DFT results

Formula; Space group; Case; Functional; Remark; Result; experimental value
Al2InAg3Se6; I-4, no. 82; -; PET-MAD-S 1.6+D3(BJ) (machine-learned potential); -; bulk modulus B 55 GPa; -
orthorhombic inverse perovskite Sr3SiO; -; (100) surface plane, 7.1-Å-thick slab; HSE06 hybrid DFT; -; E_surf 0.56 J m⁻²; -
In2Rh; Fm-3m, no. 225; -; r2SCAN meta-GGA; -; volume 21.0 Å3/atom; -
Ta6TiC7; R-3m; -; DFT (PBEsol); -; E_form -0.74 eV per atom; -
Ta2Si; I4/mcm, no. 140; tantalum-site lithium, sublattice concentration 1/16; r2SCAN+SOC; -; density of states within about 0.4 eV of the Fermi energy 0.475 states/eV per atom; -
W4Ta5; I4/mmm, no. 139; -; DFT (PBEsol); -; calculated band gap Eg 0.00 eV; -
4H(b)-TaSe2; -; tantalum-site palladium (site 2 of 2), sublattice concentration 1/12; r2SCAN+D3(BJ); -; substitution energy 2.76 eV; -
CoCu2Ba2O2S2; I4/mmm, no. 139; -; HSE06 hybrid DFT; -; highest spin magnetic moment among all atomic sites 2.640 Bohr magnetons; ordered moment 4.5 μB (for Co, 5 K, powder neutron diffraction)
InAg3Mg2; Cmmm, no. 65; (010) surface plane, 13.9-Å-thick slab; DFT-LDA; -; density of states within about 0.2 eV of the Fermi energy 0.327 states/eV per atom; -
MgSr8Ba2; C2/m, no. 12; (110) surface plane, 18.2-Å-thick slab; HSEsol; -; density of states within about 0.2 eV of the Fermi energy 1.135 states/eV per atom; -
ScLaB2O6; R-3, no. 148; lanthanum-site barium, sublattice concentration 1/4; MACE-MPA-0 (machine-learned potential); -; substitution energy 2.73 eV; -
delafossite CuYO2; R-3m, no. 166; copper-site niobium, with 25% niobium; DFT (PBEsol); doubtful: the cells may differ in a second way, such as a distortion that only some of them made, so their differences needn't come from the stated change; highest spin magnetic moment among all atomic sites 0.785 Bohr magnetons; -
CuFeHf2; Fm-3m, no. 225; neutral hafnium-on-iron antisite, 32-atom host supercell, chemical potentials taken from the elemental phases; r2SCAN meta-GGA; -; E_form 2.08 eV; -
ordered Ga0.5Al2.5N2P; P3m1, no. 156; phosphorus-site arsenic (next to 4 Al), sublattice concentration 1/8; PET-MAD-S 1.6 (machine-learned potential); -; substitution energy 0.74 eV; -
BeMgSe2; P3m1, no. 156; (11-20) surface plane, 9.7-Å-thick slab; PBEsol+D3(BJ); -; IP 5.83 eV; -
AgRbCsSb; P21/m, no. 11; neutral rubidium vacancy, 32-atom supercell; DFT (PBEsol); -; "mean outward displacement of first-shell atoms from the defect site -0.027 angstrom; largest displacement magnitude among host-lattice atoms 0.735 angstrom"; -
BiPdSe; P213, no. 198; -; r2SCAN+SOC; doubtful: it includes the strain energy of another functional's geometry; E_form -0.37 eV per atom; -
Al2TaTi3C2; P3m1, no. 156; -; DFT (PBEsol); -; density of states within about 0.4 eV of the Fermi energy 0.373 states/eV per atom; -
ZnRu4Ti3; R-3m, no. 166; (11-20) surface plane, 10.7-Å-thick slab; N12; -; WF 4.19 eV; -
Ta2AuAl; Immm; Pt substituting for Au, 1 in 9; optPBE-vdW; -; density of states within about 0.4 eV of the Fermi energy 0.617 states/eV per atom; -
TaAsO5; -; thin (100)-oriented layer, ≈10-Å-thick layer with the outermost O substituted by Se, indices in the ordered crystal's lattice basis; DFT (PBEsol); -; E_vac − E_CBM 4.70 eV; -
ordered Si0.5Ge0.1Sn0.4; Imm2, no. 44; -; HSE06 hybrid DFT; -; "calculated widest DOS gap near the Fermi level EF 0.516 eV; calculated HOMO-LUMO energy gap ΔEHL 0.516 eV"; -
ordered Sc0.25Ga0.5Al0.25N; Pm, no. 6; -; DFT-LDA; -; volume 11.6 Å3/atom; -
CuHfGe2; P4/nmm, no. 129; (100) surface plane, 7.5-Å-thick slab; r2SCAN meta-GGA; -; "mean NN distance 2.530 angstrom; film thickness (nucleus to nucleus) 5.990 angstrom; shortest interatomic contact 2.334 angstrom"; -